Q: What does DFT (PBE) give for rock-salt NaBr (P = 6 GPa) (remark: without LO-TO splitting)?
A: The highest Γ-point phonon frequency is 193 cm-1.
When NaBr (Fm-3m) is measured, the highest zone-centre phonon is 135 cm⁻¹ (film, far-infrared transmission).

Task: estimate the DFT (PBEsol) result for BiSbS3 (C2) (+1% biaxial strain in the (001) plane).
Answer: CBM effective mass 0.32 mₑ

Q: What does DFT (PBEsol) give for Co₈GeSi₃ (Imm2) (P = 4 GPa)?
A: The volume per atom is 10.3 Å³ per atom.

Task: estimate the MACE-MPA-0 (machine-learned potential) result for Al₂Ta₃Ti₃C₄ (P3m1) ((10-10) biaxial strain, ε = -0.5%).
Answer: volume per atom 12.7 Å³ per atom

Task: estimate the revPBE+D3(BJ) result for AlGaIn₂P₄ (Cm) (remark: doubtful: it includes the strain energy of another functional's geometry).
Answer: formation energy from the elements -0.24 eV atom⁻¹

Task: estimate the PET-OMAD-S (machine-learned potential) result for AlPO₄ (I-4).
Answer: volume per atom 15.8 Å³ per atom
Measurements on it find a volume of 12.94 Å³/atom (diffraction).

Task: estimate the DFT (PBEsol) result for SiO₂ (Fddd) (+1.2% uniaxial strain parallel to [001]).
Answer: direction-averaged hole mass m_h (harmonic mean) 2.342 mₑ, energy relative to the unstrained structure 0.527 meV atom⁻¹ and uniaxial tensile stress (negative in compression) 1.114 GPa

Q: What does DFT (PBE) give for K2NiF4-type PbBa₂O₄ (P = 5 GPa) (remark: without LO-TO splitting)?
A: The highest Γ-point phonon frequency is 583 cm-1.